Calculated properties

When zinc-blende SiGe [F-43m] is calculated with HSE06@PBE, the calculated lowest direct bandgap is 2.504 eV.

When Ag2BaS2 [P-3m1] is calculated with HSE06@PBE, the calculated lowest direct bandgap is 1.888 eV.

When a (100) slab of HgSO4 (mercury(II) sulfate) [Pmn21] (6.6 Å film) is calculated with DFT-LDA, the calculated lowest direct bandgap is 2.092 eV.

When B20 RuGe is calculated with HSE06 hybrid DFT (remark: doubtful: the step to a band edge, which was taken from another method's bands, may not hold here), the calculated lowest direct bandgap is 0.644 eV. When it is measured, the band gap is 0.15 eV (B20 cubic, ceramic, electrical resistivity).

When the beta-trisilicon tetranitride(0001) surface (5.8 Å film) is calculated with PBE+D3, the calculated lowest direct bandgap is 2.241 eV. When bulk Si3N4 (γ, spinel, Fd-3m) is measured, the band gap is 5.05 eV (direct).

When the ordered In0.75Ga0.25N(010) surface [Cm] (5.2 Å film) is calculated with GGA-PBEsol, the calculated lowest direct bandgap is 0.479 eV.

We ran HSE06@PBE on a sheet of alpha-HgI2 [P42/nmc] (1 layer) and found that its calculated lowest direct bandgap is 2.862 eV. As measured, bulk HgI2 (P42/nmc) has a band gap of 2.15 eV (298 K).

When the wurtzite copper monoiodide(10-10) surface [P63mc] (14.9 Å film) is calculated with HSE06 hybrid DFT, the calculated lowest direct bandgap is 2.783 eV. Measurements on bulk CuI (F-43m) find a band gap of 2.95 eV (298 K).

When the (111) surface of antifluorite Li2Se [Fm-3m] (17.2 Å film) is calculated with PBEsol+D3, the calculated lowest direct bandgap is 3.491 eV.

We ran PBE+D3(BJ) on a 2D sheet of MoW2S5Se [Cm] (1 layer) and found that its calculated lowest direct bandgap is 1.789 eV.

We ran HSE06@PBE on KF (potassium fluoride) [Fm-3m] and found that its calculated lowest direct bandgap is 8.422 eV. In experiments on it, the band gap is 10.8 eV.

We ran PBE0+D3(BJ)-ATM on the (11-20) surface of In5P4As [R3m] (8.5 Å film) and found that its calculated lowest direct bandgap is 2.396 eV.